Simulation summary

Crystal  Symmetry  Case  experiment  Method  Remark  Result
BiInSb2S6  Cm  at 4 GPa  -  r2SCAN+D3(BJ)  -  maximum distance from S to its first-shell neighbors 3.045 Å; volumetric strain -8.532 %
cubic intermetallic HfPtCuZn  F-43m  -  -  PET-OMAD-S (machine-learned potential)  -  Hill shear modulus 19.58 GPa; VRH-averaged elastic modulus E 56.46 GPa; elastic constant C11 171.8 GPa; elastic constant C12 157.4 GPa; elastic constant C44 37.24 GPa; Poisson's ratio ν_H in the Hill approximation 0.442
orthorhombic scandium selenide Sc2Se3  Immm  -  -  r2SCAN  -  maximum distance from Sc to its first-shell neighbors 2.708 Å
tetragonal MoWPbSrO8  I-4  on the lattice of BaSrWMoO8  -  HSE06  -  minimum optical phonon frequency ω_min at the Γ point (imaginary modes negative) 16.85 cm-1
trigonal strontium ruthenium oxide SrRu2O6  P-31m  -  -  PBEsol  -  cell volume per atom 13.4 Å³/atom
orthorhombic HfGeO4  Pmn2_1  on the lattice of HfZrO4  -  PBEsol  -  minimum optical phonon frequency ω_min at the Γ point (imaginary modes negative) 37.45 cm-1; average high-frequency dielectric constant 6.324; orientationally averaged refractive index in the long-wavelength limit 2.515
W2S3Te  P3m1  +1% uniaxial strain along [11-20]  -  r2SCAN+D3(BJ)  -  calculated band gap 0.38 eV
W3Nb  Pm-3n  -  -  PBEsol+DMFT  -  calculated band gap 0.00 eV
tetragonal intermetallic BaZn3Al4  P4/mmm  -  -  HSE06  -  calculated band gap 0.00 eV
hexagonal strontium gallium phosphide SrGa2P2  P6_3/mmc  -  -  r2SCAN  -  crystal density 4.293 g/cm³; nearest-neighbor distance averaged over all atoms 2.568 Å; a-axis length 3.908 Å; c lattice constant 16.90 Å; average distance from the Ga site to its 4 nearest neighbors 2.448 Å
cubic titanium gallium carbide Ti6Ga2C  Fm-3m  -  -  r2SCAN  -  magnetization M 0.32 μ_B/atom
rhombohedral ordered Mg0.2Zn0.8S  R3m  -  -  PBEsol  without LO-TO splitting  highest-frequency Γ mode without LO–TO splitting 397 cm-1
Ga2AlAs3  I-4m2  -  -  PBEsol  -  cell volume per atom 22.8 Å³/atom
HfWCu4  F-43m  -  -  r2SCAN  -  crystal density 12.47 g/cm³; nearest-neighbor distance averaged over all atoms 2.576 Å; a-axis length 6.898 Å; average distance from the Cu site to its 6 nearest neighbors 2.439 Å
trigonal ordered LiBa0.5Ca0.5As  P-3m1  -  -  AFQMC  -  crystal binding energy relative to isolated atoms 3.292 eV/atom
Nb2RuAl3  R-3m  -  -  PBEsol  -  electronic density of states near the Fermi level (within about 0.2 eV) 0.813 states/eV per atom; Hill shear modulus 91.69 GPa; VRH-averaged elastic modulus E 234.6 GPa; elastic constant C11 282.2 GPa; elastic constant C12 96.47 GPa; elastic constant C13 137.8 GPa
rhombohedral ordered Ga0.4Al0.6P0.2Sb0.8  R3m  +4.5% shear strain between [0001] and [11-20]  -  M06  -  calculated band gap 1.11 eV
CsCl-type AlRu  -  -1.5% biaxial strain in the (110) plane  -  PBEsol  -  electronic density of states near the Fermi level (within about 0.2 eV) 0.754 states/eV per atom; mean Fermi speed 5.780 10⁵ m/s; energy relative to the unstrained structure 8.217 meV/atom; average of the two in-plane principal stresses (tension taken as positive) -6.890 GPa
SrPtO3  Imma  -  -  HSE06  -  maximum distance from Pt to its first-shell neighbors 2.029 Å
Ti6PdPt  Pm-3  +1.5% biaxial strain in the (110) plane  -  PET-OMat-S (machine-learned potential)  -  cell volume per atom 16.3 Å³/atom
KCdI2Br  P4/mmm  -  -  vdW-DF-cx  -  electronic density of states near the Fermi level (within about 0.2 eV) 0.131 states/eV per atom
wurtzite ZnO  -  -0.5% uniaxial strain along [1-100]  unstrained ZnO (P63mc): band gap = 3.34 eV  HSE06  -  calculated band gap 2.35 eV
hexagonal ordered Si0.5Ge0.5  P-6m2  -  -  GLLB-SC  -  calculated direct gap E_g,dir 1.085 eV
cubic zirconium gold nitride Zr3AuN  Pm-3m  -  -  r2SCAN  without LO-TO splitting  highest-frequency Γ mode without LO–TO splitting 569 cm-1
tetragonal vanadium selenide V3Se2  I4/mmm  -  -  rVV10  -  minimum optical phonon frequency ω_min at the Γ point (imaginary modes negative) 63.54 cm-1
hexagonal ordered Mg2PdGa0.5Al0.5  P-6m2  -  -  r2SCAN  -  enthalpy of formation -0.51 eV/atom
rhombohedral ordered PtS1.75Te0.25  R3m  -  -  LDA  -  elastic constant C33 110.4 GPa; elastic constant C44 26.50 GPa; Poisson's ratio ν_H in the Hill approximation 0.305; speed of sound (longitudinal, polycrystalline) 3.496 km/s; isotropic aggregate V_S 1.851 km/s; elastic-constant Debye temperature T_D 224.9 K
cubic indium bromide InBr  Fm-3m  -  InBr (Cmcm): band gap = 2.13 eV (an indirect exciton gap, at 2 K, by wavelength-modulated absorption, on a single crystal)  optB88-vdW  -  calculated band gap 1.40 eV
orthorhombic ordered CsNa0.5Li0.5Te0.25Se0.75  Fmm2  -  -  HSE06  -  maximum distance from Se to its first-shell neighbors 2.908 Å
ScSb2Se2S2Br  C2/m  +1% uniaxial strain along [010]  -  rVV10  -  energy relative to the unstrained structure 0.583 meV/atom; σ_uniaxial (tensile > 0) 0.721 GPa
ScPd2In2  P-3m1  -  -  r2SCAN  -  out-of-plane (c-axis) ρλ product 11.11 10⁻¹⁶ Ω m²
tetragonal intermetallic ZrTaAg  P4/nmm  -  -  SOGGA11  -  cell volume per atom 19.8 Å³/atom